First-principles data

Formula & Symmetry & lab value & Method & Remark & Volume [Å³ per atom] \\
\hline
IrRu3O8 & Immm & - & vdW-DF3-opt2 & - & 11 \\
C14 Mg₂Lu & P6₃/mmc & - & PET-OMAD-S (machine-learned potential) & - & 24 \\
Nb₄W₃Mo₄ & C2/m & - & PET-OMAD-S (machine-learned potential) & - & 16 \\
LuNi₄Cd & F4̄3m & - & BEEF-vdW & - & 14 \\
YbMgGe & Pnma & - & PBEsol & - & 22 \\
CrRh2 & I41/amd & - & PBEsol & - & 13 \\
Y₆AsS₅ & C2/m & - & HSE06 & - & 21 \\
Co3CuAl3 & Cm & - & MACE-MPA-0 (machine-learned potential) & - & 13 \\
Sr3Sn5 & Cmcm & volume 30.90 Å³/atom (diffraction) & r²SCAN & - & 32 \\
Cd₃Zn₃Te₃SSe₂ & Cm & - & PET-OMat-S (machine-learned potential) & - & 29 \\
Ti₃SnC & Pm3̄m & - & HSE06 & - & 15 \\
Co2AlGa3 & Pn-3m & - & PET-OMat-S (machine-learned potential) & - & 15 \\
c-Zr3N4 & I-43d & volume 10.94 Å³/atom (diffraction) & PET-MAD-S 1.6 (machine-learned potential) & - & 11 \\
HfSeH₂ & R3̄m & - & r2SCAN+D3(BJ) & - & 13 \\
Mn5CuGe2 & Amm2 & - & HSE06 & doubtful & 16 \\
Zr₃AlN & Cmcm & - & r2SCAN+D3(BJ)-ATM & - & 17 \\